Calculated properties

NbCrPbBaO6 (space group F-43m, cubic); PBE; largest spin moment on one atom: 2.682 μB
CrS2BiO8 (space group Aem2, orthorhombic); r²SCAN; largest spin moment on one atom: 1.180 μB
rhodochrosite (MnCO3), -1.5% (10-10) biaxial strain, out-of-plane dimension fixed; PBE; largest spin moment on one atom: 4.375 μB; energy relative to the unstrained cell: 3.861 meV/atom; mean in-plane stress, positive in tension: -3.582 GPa [expt.: unstrained MnCO3 (calcite, R-3c): ordered moment 5 μB (for Mn)]
MnGa4 (space group Im-3m); PBEsol; largest spin moment on one atom: 1.054 μB [expt.: ordered moment 0.8 μB (cubic PtHg4 type, for Mn, 1.5 K, neutron powder diffraction)]
Ta2SnMnO8 (space group C2/m, monoclinic), opposite spins on successive (010) layers; HSE06; largest spin moment on one atom: 4.557 μB
SbNiO3 (space group R3, rhombohedral); r²SCAN; largest spin moment on one atom: 1.655 μB
TiVO4 (space group P-421m); HSE06; largest spin moment on one atom: 0.787 μB
Ag6MnO4 (space group P63mc); r²SCAN; largest spin moment on one atom: 1.636 μB
Bi2MnSe4 (space group C2/m, monoclinic), ε_biax = -1.5% in the (001) plane; HSE06; largest spin moment on one atom: 4.435 μB [expt.: unstrained Bi2MnSe4 (C2/m): ordered moment 3.45 μB (single crystal, for Mn, 4.2 K, single-crystal neutron diffraction)]
NiMnK14O9 (space group P3, trigonal); PBE+U; largest spin moment on one atom: 4.530 μB
V6Sr4O13 (space group I-43m, cubic); PBE+U; largest spin moment on one atom: 1.920 μB
LiBiCr4O8 (space group I-4m2), +3.6% uniaxial strain along [100]; PBEsol; largest spin moment on one atom: 2.693 μB; energy relative to the unstrained cell: 4.242 meV/atom; uniaxial stress, positive in tension: 3.468 GPa